Computed values

| compound | space group | theory | result | experimental value |
|---|---|---|---|---|
| Mg6Au5Ge | Cmmm, #65 | r²SCAN | formation energy per atom -0.51 eV per atom | - |
| Ba5Cr3O12F | P6_3, #173 | r2SCAN+U | E above hull 0.0 meV atom⁻¹; density ρ 4.75 g/cm³ | - |
| Li3Au | Fm-3m, #225 | r²SCAN | volume per atom 15.3 Å³/atom | volume 15.64 Å³/atom (diffraction) |
| benitoite-type KCdP3O9 | - | r²SCAN | n(K 3p) per atom summed over filled states 6.0; centre of gravity of the occupied K 3p states with respect to the top of the valence band -10.64 eV; n(Cd 4d) per atom summed over filled states 10; centre of gravity of the occupied Cd 4d states with respect to the top of the valence band -5.38 eV; n(P 3p) per atom summed over filled states 1.1; centre of gravity of the occupied P 3p states with respect to the top of the valence band -5.72 eV | - |
| Pm3AgO6 | P-1, #2 | r²SCAN | mh* along b 1.1 m_0; hole effective mass mh* at 26° to the [101] axis 6.6 m_0; hole effective mass mh* at 9° to the [10−1] axis 7.7 m_0 | - |
| Cu9In11Se20 | I-4 | r2SCAN + SOC | hole-band spin splitting 2 meV; spin-splitting energy ΔE (CB) 8 meV | - |
| Co2Te3 | R-3c, #167 | r²SCAN | magnetic moment per atom 0.39 μB/atom | - |
| Bi2OS2 | P4/nmm, #129 | r2SCAN+rVV10 | ⟨q_Bader⟩(Bi) 1.58 e; ⟨q_Bader⟩(O) -1.23 e; ⟨q_Bader⟩(S) -0.97 e | - |
| Y2MgPd | P4/mmm, #123 | r²SCAN | shortest Y–Pd distance 3.04 Å; shortest Y–Mg distance 3.31 Å | - |
| MgNi4In | F-43m | r²SCAN | n(Ni 3d) per atom summed over filled states 8.9; occupied Ni 3d band center relative to the Fermi level -1.82 eV; n(In 5s) per atom summed over filled states 1.4; occupied In 5s band center relative to the Fermi level -6.66 eV; n(In 5p) per atom summed over filled states 2.7; occupied In 5p band center relative to the Fermi level -3.97 eV | - |
| Y3AuGe3 | C2/m, #12 | r²SCAN | bulk elastic modulus 91 GPa | - |
| Y4SnAsSe2 | P2/m | r2SCAN+rVV10 | bulk elastic modulus 74 GPa | - |